B2 TaRu (Pm-3m) / SevenNet-0 (machine-learned potential) / V/N: 16.1 Å3/atom; vs observed: volume 16.19 Å³/atom (diffraction)
ordered Zr2Se0.5S0.5 (C2/m) / PET-OMAD-S (machine-learned potential) / modulus of rigidity (Hill average): 49.15 GPa / modulus of elasticity (Hill average): 127.8 GPa / largest normal-mode wavenumber at the simulation cell's Brillouin-zone center: 292.4 cm-1 / mixing enthalpy with respect to P63/mmc Zr2S and P63/mmc Zr2Se: 12.56 meV per atom / Poisson's ratio ν_H in the Hill approximation: 0.300 / longitudinal wave speed c_L in a polycrystal: 5.164 km/s
Hf6InN (R-3) / optB88-vdW (remark: doubtful: it includes the strain energy of another functional's geometry) / formation energy: -0.55 eV/atom
ordered Cd0.8Zn0.2Se (R3m), (11-20) surface plane, 6.3 Å slab / optPBE-vdW / electron affinity χ: 4.38 eV
Ti3CN2 (P4/nmm), (100) surface plane, 6.0 Å slab / r2SCAN / WF: 3.38 eV
Ti2ZrMoSeS7 (Cm) / rVV10 / V/N: 20.6 Å3/atom
ZrSSe (Pmn21), neutral S vacancy (site 2 of 2), 24-atom cell, from the pure elements / r2SCAN (remark: doubtful: it includes the strain energy of another functional's geometry) / energy of formation: 3.91 eV
Zr2Nb2CN (P4mm) / PBEsol / DOS near E_F (about ±0.4 eV): 0.741 states/eV per atom
Na2CdSiSe4 (I-4), (100) surface, 16.7 Å film / HSEsol / calculated E_g: 2.80 eV
V3Cu2 (I4/mmm) / PBEsol (remark: without LO-TO splitting) / highest optical phonon frequency at Γ: 319 cm-1
CuAlSe2 (P4_2/m), (101) surface plane, 12.5 Å slab / HSE06 / electron affinity χ: 3.07 eV
Ag3CuCo2Sn2 (R-3m), neutral vacancy on the cobalt sublattice (V_Co), periodic cell with 32 atoms / vdW-DF-C09 / DOS near E_F (about ±0.4 eV): 0.625 states/eV per atom / DOS spin polarization near E_F: -8.01 % / highest spin magnetic moment among all atomic sites: 0.194 Bohr magnetons